First-principles data

[PET-OMat-S (machine-learned potential)] InGaAlP3 (space group No. 44): bulk elastic modulus = 72 GPa
[DFT (PBEsol)] GeSiCSn (space group No. 156), (11-20) slab, slab thickness = 3.7 Å: ⟨dNN⟩ = 1.992 Å, extent of the slab's atomic coordinates along the surface normal = 2.901 Å, minimum nearest-neighbour distance = 1.772 Å
[MACE-MPA-0+D3(BJ) (machine-learned potential)] NaLiNb2O6 (space group R3), Hg substituting for Li, 1 in 4: substitution energy = 3.86 eV
[DFT-LDA] orthorhombic magnesium germanium nitride (space group No. 33), (010) slab, slab thickness = 6.7 Å: ionization potential = 5.74 eV
[HSE06 hybrid DFT] rhombohedral Al4C3 (space group R-3m), neutral C vacancy (6-fold site), under -1.5% of biaxial strain in the (0001) plane, 28-atom cell: calculated E_LUMO − E_HOMO = 0.000 eV
[HSEsol] ScInAlN3 (space group P3m1), neutral H interstitial, 24-atom cell: calculated largest energy gap near the Fermi level = 2.542 eV, calculated E_LUMO − E_HOMO = 0.000 eV
[DFT (PBEsol)] HfSSe, neutral missing selenium atom (V_Se) in a sheet, 36 atoms per supercell: WF = 4.88 eV
[HSE06@PBE] Mg3ZnO4 (space group No. 139), (100) slab, slab thickness = 8.5 Å: calculated Eg^dir = 4.426 eV
[GLLB-SC] Sn3Ge6Se2S4Te3 (space group Cm): electron effective mass = 0.21 m₀
[vdW-DF-C09] ScGaN2 (space group No. 156), (11-20) slab, slab thickness = 10.2 Å: ionization potential = 4.27 eV
[RPBE+D3] Bi4Sb3As (space group No. 160) (remark: doubtful: it includes the strain energy of another functional's geometry): enthalpy of mixing ΔH_mix from the R3m end members BiSb and BiAs = 14.01 meV atom⁻¹
[r2SCAN meta-GGA] Ga2PAs (space group No. 160), (11-20) slab, slab thickness = 9.7 Å: ionization potential = 5.32 eV
[r2SCAN meta-GGA] gallium trifluoride (space group No. 221): calculated energy band gap = 5.16 eV; vs experimental value: GaF3 (R-3c): band gap 9.8 eV
[DFT-LDA] aluminum nitride (space group No. 187), two-dimensional structure, 4-layer stack (remark: doubtful): electron affinity = 3.56 eV; vs experimental value: AlN (P63mc): electron affinity 1.9 eV
[AM05] yttrium niobate (space group No. 13): average volume per atom = 12.1 A^3/atom; vs experimental value: YNbO4 (C2/c): volume 12.36 Å³/atom (diffraction)
[PET-OMat-S (machine-learned potential)] YSc3Al2N6 (space group No. 156): formation energy per atom = -1.59 eV per atom
[DFT (PBE)] Sr2Ca2SiGe (space group No. 31), (100) slab, slab thickness = 4.9 Å: WF = 1.91 eV
[DFT (PBE)] Gd8O8Se3S (space group P-3m1): D_calc = 7.613 g/cm3, ⟨dNN⟩ = 2.449 Å, lattice constant a = 7.796 Å, unit-cell edge length c = 6.858 Å, average distance between Se and its 6 nearest neighbours = 2.999 Å, average distance between S and its 6 nearest neighbours = 2.973 Å
[DFT (PBEsol)] Sc5InN6 (space group No. 12), (100) slab, slab thickness = 14.3 Å: electron affinity = 3.33 eV
[DFT (PBE)] MgZnSe2 (space group P63mc), (10-10) surface, 10.8 Å film: electron affinity = 4.02 eV
[PET-OMat-S (machine-learned potential)] rutile-type chromium dioxide: average volume per atom = 10.0 A^3/atom; vs experimental value: volume 9.50 Å³/atom (diffraction)
[PBE+D3(BJ)] Sn2ZnO3 (space group No. 11): Hill-averaged shear modulus GH = 18.34 GPa, polycrystalline Young's modulus (Hill) = 46.05 GPa, ν (Hill average) = 0.256
[HSE06@PBE] stishovite (silicon dioxide), (001) slab, slab thickness = 4.0 Å: ionization potential = 8.31 eV; vs experimental value: SiO2 (amorphous): ionisation energy 9.4 eV
[MACE-MPA-0 (machine-learned potential)] ZnAl4HfN6 (space group No. 8): Hill-averaged shear modulus GH = 89.70 GPa, polycrystalline Young's modulus (Hill) = 228.6 GPa
[r2SCAN meta-GGA] Ag2NiSn (space group No. 129), (100) slab, slab thickness = 6.3 Å: WF = 4.47 eV
[DFT (PBE)] brookite (titania), (010) slab, slab thickness = 13.9 Å: electron affinity = 5.46 eV; vs experimental value: TiO2 (phase not stated): electron affinity 4 eV
[PBE+D3(BJ)] Hf3Se5Te (space group R3): frequency of the lowest Γ-point optical mode (negative values denote imaginary frequencies) = 56.79 cm-1
[DFT-LDA] LuAl3 (space group No. 194): DOS near EF (about ±0.2 eV) = 0.423 states/eV per atom
[PET-MAD-S 1.6 (machine-learned potential)] AgCu4Al5 (space group No. 12), neutral missing copper atom (V_Cu) (12-fold site), supercell size: 30 atoms, reference: pure elements: formation enthalpy = 0.81 eV
[DFT (PBE)] YAlGe (space group No. 63), (010) slab, slab thickness = 15.5 Å (remark: doubtful): DOS near EF (about ±0.2 eV) = 0.355 states/eV per atom
[DFT (PBE)] SnGe3SeSTe2 (space group No. 6): transverse elastic wave velocity in the polycrystal = 1.726 km/s, elastic-constant Debye temperature TD = 190.4 K
[DFT (PBE)] ScZr (space group P3m1), neutral Sc vacancy (site 2 of 5), 40-atom cell: average outward movement of the atoms coordinating the defect site = -0.016 Å, largest displacement magnitude among host-lattice atoms = 0.117 Å